Calculated properties

Calculations on In4GaSb5 (space group I-4m2) with PBE yield a bulk modulus of 38 GPa.
With PET-OMat-S (machine-learned potential), we obtain for trigonal Ga3Al3As5Bi (space group P3m1) a bulk modulus of 56 GPa.
With PET-OMat-S (machine-learned potential), we obtain for cubic Mn3Al (space group Fm-3m) (remark: not the ground state) a bulk modulus of 129 GPa.
With SevenNet-0 (machine-learned potential), we obtain for SnTeO4 (space group Cmmm) a bulk modulus of 155 GPa.
Calculations on rhombohedral Zr2RuNiSi2 (space group R-3m) with PET-OMat-S (machine-learned potential) yield a bulk modulus of 132 GPa.
With PET-OMAD-S (machine-learned potential), we obtain for SnGe3Se4 (space group Cm) a bulk modulus of 46 GPa.
Calculations on B2 HfRu (space group Pm-3m) with CHGNet 0.3.0 (machine-learned potential) yield a bulk modulus of 206 GPa.
Calculations on monoclinic Sr2MnTeO6 (space group C2/m) with PET-OMat-S (machine-learned potential) yield a bulk modulus of 119 GPa.
With PBE, we obtain for tetragonal HfSnSi2O8 (space group I-4m2) a bulk modulus of 198 GPa.
Calculations on cubic Au2O (space group Pn-3m) with PET-MAD-S 1.6 (machine-learned potential) yield a bulk modulus of 107 GPa.
Calculations on tetragonal BaPbZr2O6 (space group P4/mmm) with PET-OMat-S+D3(BJ) (machine-learned potential) yield a bulk modulus of 158 GPa.
With PET-OMat-S (machine-learned potential), we obtain for trigonal InBSb2 (space group P3m1) a bulk modulus of 45 GPa.
With PET-MAD-S 1.6+D3(BJ) (machine-learned potential), we obtain for rhombohedral LuAgPF (space group R3m) a bulk modulus of 96 GPa.
With PET-OMAD-S (machine-learned potential), we obtain for cubic ScSb (space group Fm-3m) (at the lattice parameters of ScBi) a bulk modulus of 53 GPa. In the lab, ScSb (Fm-3m) shows a bulk modulus of 58 GPa (powder, synchrotron X-ray diffraction under pressure).
Calculations on cubic TaP (space group Fm-3m) with r2SCAN yield a bulk modulus of 192 GPa. Experiment gives TaP (I41md) a bulk modulus of 225 GPa (synchrotron XRD in a diamond anvil cell).
Calculations on monoclinic Ge3Si3N8 (space group C2) with PET-OMAD-S (machine-learned potential) yield a bulk modulus of 221 GPa.